First-principles data

According to PET-MAD-S 1.6 (machine-learned potential), SiGe [Pmma] (+2.4% biaxial strain in the (100) plane, other dimensions held) (remark: without LO-TO splitting) has a highest phonon wavenumber at q = 0 (without LO–TO splitting) of 460 cm-1. Experiment gives Si0.5Ge0.5 (diamond-type random alloy, Fd-3m) a highest zone-centre phonon of 490 cm⁻¹ (film, 300 K, Raman scattering). At the SevenNet-0+D3(BJ) (machine-learned potential) level, trigonal Mg4 Se3 Te1 [P3m1] (remark: without LO-TO splitting) shows a highest phonon wavenumber at q = 0 (without LO–TO splitting) of 307 cm-1.